Simulation summary

Q: What does PBE give for anti-Ruddlesden-Popper Ba4Sb2O (I4/mmm) (+1.5% uniaxial strain along [110])?
A: The energy relative to the unstrained structure is 1.362 meV atom⁻¹ and the applied uniaxial stress (σ > 0 for tension) is 0.826 GPa.

Q: What does PBEsol give for GaMgO$_{4}$Sc (No. 74) (remark: doubtful)?
A: The hole effective mass (harmonic mean over directions) is 1.189 m_0.

Q: What does PBEsol give for anti-La2O3-type Mg$_{3}$Sb$_{2}$ (+0.5% biaxial strain in the (11-20) plane)?
A: The lowest optical phonon frequency at Γ (imaginary shown as negative) is 74.51 1/cm.

Q: What does PET-OMat-S (machine-learned potential) give for AuBi$_{2}$NiSn$_{6}$ (No. 3) (remark: without LO-TO splitting)?
A: The highest-frequency Γ mode without LO–TO splitting is 161 1/cm.

Task: estimate the PBEsol result for Fe$_{3}$MnPd$_{2}$Pt$_{2}$ (No. 47).
Answer: volume per atom 13.5 Å³ per atom

Q: What does HSEsol give for Mo$_{4}$S$_{2}$SeTe$_{5}$ (No. 156)?
A: The theoretical min. direct gap is 0.183 eV.

Task: estimate the PBE+D3(BJ) result for IIn$_{2}$P (No. 160) (at 2 GPa).
Answer: lattice parameter along the a axis 4.113 angstrom, unit cell dimension c 25.37 angstrom, ρ 5.194 g/cm³, average nearest-neighbor distance 2.732 angstrom, minimum first-shell coordination distance d$_{min}$ of I 3.034 angstrom and largest I–ligand distance in the first coordination shell 3.034 angstrom

Task: estimate the r²SCAN+rVV10 result for Re$_{2}$SSe$_{3}$ (No. 156) (on the lattice of W2SSe3).
Answer: theoretical bandgap energy 0.00 eV

Q: What does SevenNet-l3i5 (machine-learned potential) give for CrFe2Al (Fm-3m)?
A: The volume per atom is 11.4 Å³ per atom.

Task: estimate the PBEsol result for Ga$_{5}$InP$_{6}$ (No. 156) (+3.6% shear strain between [1-100] and [11-20]).
Answer: hole effective mass (harmonic mean over directions) 0.309 m_0, energy relative to the unstrained structure 4.101 meV atom⁻¹ and shear stress τ 1.739 GPa

Task: estimate the SevenNet-0 (machine-learned potential) result for Co$_{3}$Cu$_{4}$Ti (No. 156).
Answer: volume per atom 11.9 Å³ per atom

Q: What does PBEsol give for tetragonal PbTiO3 (P4mm)?
A: The Hill-averaged shear modulus G$_{H}$ is 46.76 GPa, the modulus of elasticity (Hill average) is 117.7 GPa, the elastic stiffness c11 is 249.9 GPa, the elastic stiffness c12 is 104.2 GPa, the elastic stiffness c13 is 75.06 GPa and the elastic stiffness c33 is 51.55 GPa.
When it is measured, the Young's modulus is 81 GPa (298 K), the C11 is 235 GPa (single crystal, Brillouin scattering), the C12 is 97 GPa (perovskite, 300 K, Brillouin scattering), the C13 is 99 GPa (single crystal, Brillouin scattering) and the C33 is 60 GPa (single crystal, Brillouin scattering).